Task: estimate the AM05 result for hexagonal TaZn3 in No. 187.
Answer: electronic density of states near the Fermi level (within about 0.4 eV) 0.512 states/eV per atom

Q: What does SevenNet-0 (machine-learned potential) give for CaMnO2 in Pmmn (2 + 2 superlattice)?
A: The cell volume per atom is 13 Å3/atom.

Q: What does HSE06+D3(BJ) give for a sheet of Ni2SnTe2 (two layers, turned 180°, Te over Ni)?
A: The WF is 5.2 eV.

Task: estimate the PET-OMat-S (machine-learned potential) result for PrFeGe3 in I4mm.
Answer: heat of formation -0.5 eV/atom

Task: estimate the PBEsol result for BaEuZn4Si3Ge in Cm (2 + 2 superlattice).
Answer: electronic density of states near the Fermi level (within about 0.4 eV) 0.526 states/eV per atom, spin polarisation near the Fermi level 57.90 % and largest atomic spin magnetic moment 6.792 μB

Task: estimate the PET-OMat-S (machine-learned potential) result for Fe3AlSi2 in P4/mmm.
Answer: cell volume per atom 11 Å3/atom

Task: estimate the MS1 result for rhombohedral Ta3W3Au2 in No. 148 (SL with (m, n) = (2, 2)).
Answer: electronic density of states near the Fermi level (within about 0.4 eV) 0.883 states/eV per atom

Task: estimate the rev-vdW-DF2 result for orthorhombic HfTiI5Br in No. 38 (SL with (m, n) = (2, 2)) (remark: doubtful: the k-mesh, or the interpolation on it, may be too coarse).
Answer: total magnetic moment per atom 0.1 μB per atom

Q: What does SevenNet-0 (machine-learned potential) give for tetragonal Ba2NiPtRu2Ge4 in No. 115 (SL with (m, n) = (1, 1))?
A: The heat of formation is -0.6 eV/atom.

Q: What does PET-MAD-S 1.6 (machine-learned potential) give for Cd4MgHgSe4Te2 in Pmm2 (1 + 1 superlattice)?
A: The heat of formation is -0.7 eV/atom.

Experiment gives Pt3Sn (Pm-3m) a volume of 16.00 Å³/atom (diffraction).
Q: What does r2SCAN give for L12 Pt3Sn in Pm-3m?
A: The cell volume per atom is 16 Å3/atom.

Q: What does PBEsol give for orthorhombic CoNiFeCu in No. 31 (SL with (m, n) = (2, 2))?
A: The average nearest-neighbor distance around Fe (CN = 12) is 2.482 angstrom.